Calculated properties

tausonite (strontium titanate) / DFT (PBE) / directional harmonic mean hole mass ⟨1/mh*⟩⁻¹: 1.168 m₀
hafnium oxide [P4₂/nmc], +0.75% biaxial strain in the (001) plane / PET-OMAD-S (machine-learned potential) (remark: without LO-TO splitting) / maximum zone-center phonon frequency (no LO-TO splitting): 639 cm^-1; vs measured: unstrained HfO2 (monoclinic, P21/c): highest zone-centre phonon = 774 cm⁻¹ (highest Raman-active mode, Raman spectroscopy)
Na2ScBiSb [P4/nmm] / DFT (PBE) / D(E) averaged from about 0.2 eV below to about 0.2 eV above EF: 0.890 states/eV per atom
InSc₂BN₄ [Cm], +1.5% biaxial strain in the (010) plane / DFT (r2SCAN) (remark: doubtful) / directional harmonic mean hole mass ⟨1/mh*⟩⁻¹: 0.339 m₀
layered α-lithium aluminate, +1% uniaxial strain along [0001], other dimensions held / GW (G0W0@PBE) / calculated direct band gap: 9.244 eV
CoPt7Ni6 [C2/m], +1% uniaxial strain along [001] / DFT-LDA / maximum first-shell Ni–neighbour separation r_max: 2.684 Å / avg. transverse strain εT: -0.368 %
ordered HfSn₀.₅Si₀.₅O₄ [P-1], -1% biaxial strain in the (010) plane / DFT (PBEsol) / maximum first-shell O–neighbour separation r_max: 2.126 Å / (010) out-of-plane strain: 0.807 %
AuGaZr₂O₆ [Pmm2] / HSE06@PBE / calculated band-gap energy: 1.7 eV
Er₂Fe₂RhSn₅ [Ibam] / DFT (PBE) / a-axis length: 10.20 Å / b-axis lattice constant: 13.21 Å / c: 6.185 Å
SnSi₂O₆ [C222] / rigid-ion Morse (force field) / V/N: 17 Å3/atom
AgMgAuSn [F-43m], on the lattice of LiMgAuSn / DFT (PBEsol) / D(E) averaged from about 0.2 eV below to about 0.2 eV above EF: 0.287 states/eV per atom / Fermi velocity averaged over the Fermi surface: 8.821 10⁵ m/s
Cu₂SnBi [P-6m2] / DFT (PBEsol) (remark: doubtful) / Fermi velocity averaged over the Fermi surface: 8.494 10⁵ m/s
ordered Hg₀.₂₅Zn₀.₇₅S [P3m1] / DFT (PBE) / calculated direct band gap: 0.776 eV
InGaNAs [P3m1] / DFT-LDA / D(E) averaged from about 0.2 eV below to about 0.2 eV above EF: 0.363 states/eV per atom
ordered Ga₀.₅Al₀.₅P [R3m], R3m order with 50% unlike pairs / MACE-MPA-0 (machine-learned potential) / V/N: 21 Å3/atom
Mn3Cu2O5 [R-3m] / DFT (PBE) / formation energy per atom: -1.0 eV per atom
GaAl3As4 [Amm2], +3% uniaxial strain along [100], other dimensions held / r²SCAN+D3(BJ)-ATM (remark: without LO-TO splitting) / maximum zone-center phonon frequency (no LO-TO splitting): 378 cm^-1
HfS2 [Pa-3] / DFT-LDA (remark: doubtful: it includes the strain energy of another functional's geometry) / ΔE vs. 1T structure: 255.3 meV/atom
corundum-type gallium oxide / HSE06@PBE / calculated band-gap energy: 4.4 eV; vs measured: band gap = 5.1 eV (α, corundum)
titanium dioxide [P4₂/nmc], at 8 GPa / GFN1-xTB (tight binding) (remark: doubtful: it relaxed to a cell whose proportions differ from the given one's by over 8%) / V/N: 9 Å3/atom; vs measured: TiO2 (P42/mnm) at ambient pressure: volume = 10.39 Å³/atom (300 K, diffraction)
Ta₄AlTe₄Se₄ [F-43m] / DFT (r2SCAN) / calculated band-gap energy: 0.0 eV
selenium [P3₁21] / HSE06@PBE / calculated direct band gap: 1.080 eV; vs measured: smallest direct gap = 1.95 eV (at an unstated temperature)
4H-germanium, -1% biaxial strain in the (0001) plane / DFT (r2SCAN) / lowest optical phonon frequency at Γ (imaginary shown as negative): 52.15 cm^-1
wurtzite zinc telluride [P6₃mc], at 2 GPa / DFT (PBEsol) / V/N: 27 Å3/atom; vs measured: ZnTe (P63mc) at ambient pressure: volume = 27.59 Å³/atom (diffraction)
SnC [Fm-3m] / DFT (PBEsol) / C44: 119.7 GPa / ν_VRH: 0.210 / aggregate compressional wave velocity VP: 5.953 km/s / transverse wave speed cT in a polycrystalline solid: 3.608 km/s / ΘD (elastic): 500.3 K
ordered Ge₀.₅Si₀.₅O₂ [Cmmm], +1.2% uniaxial strain along [100] / rigid-ion Morse (force field) / V/N: 9 Å3/atom
ordered Cd₀.₅Zn₀.₅Al₂O₄ [F-43m], at 20 GPa / PET-MAD-S 1.6 (machine-learned potential) / V/N: 9 Å3/atom
WReS2Se2 [P3m1] / PBE+D3(BJ) / formation energy per atom: -0.5 eV per atom
bismuth ferrite [P4mm] / rev-vdW-DF2 / V/N: 13 Å3/atom; vs measured: BiFeO3 (R3c): volume = 12.40 Å³/atom (10 K, diffraction)
TiTaCSi [R3m] / PET-OMat-S (machine-learned potential) / C44: 20.94 GPa / ν_VRH: 0.389 / aggregate compressional wave velocity VP: 5.275 km/s / transverse wave speed cT in a polycrystalline solid: 2.252 km/s / ΘD (elastic): 317.5 K
ordered Mn₃Si₀.₅Sn₀.₅C [P4/mmm], +1.2% biaxial strain in the (001) plane / PET-OMat-S (machine-learned potential) / V/N: 11 Å3/atom
Ge₂V₂O₅ [P-3m1] / DFT-LDA / D(E) averaged from about 0.2 eV below to about 0.2 eV above EF: 0.447 states/eV per atom / spin polarization near the Fermi level: 58.37 % / maximum spin magnetic moment on a single atom: 1.050 μ_B